Computed values

La2LuScO6 (Pm) by DFT (PBEsol) => atomic volume 16 Å³/atom
Sn3SSe2 (Immm) by r2SCAN meta-GGA => atomic volume 26 Å³/atom
Ba₂SnTiO₆ (Amm2), biaxially strained by +1% in the (001) plane by DFT (PBEsol) => atomic volume 14 Å³/atom
NbW₃S₈ (Pmm2), at p = 8 GPa by r2SCAN+D3(BJ) => atomic volume 16 Å³/atom
GeSi3 (P-3m1) by DFT (PBE) => atomic volume 21 Å³/atom
In₃Ga₂AlP₆ (Cm), biaxially strained by +1.5% in the (001) plane by PET-OMAD-S (machine-learned potential) => atomic volume 23 Å³/atom
AuInSeTe (R3m), +0.8% strain applied along the [0001] axis by MACE-MPA-0 (machine-learned potential) => atomic volume 33 Å³/atom
CrO3 (Ama2), +0.8% biaxial strain in the (010) plane by PET-MAD-S 1.6+D3(BJ) (machine-learned potential) => atomic volume 14 Å³/atom [measured: unstrained CrO3 (Ama2): volume = 14.71 Å³/atom (diffraction)]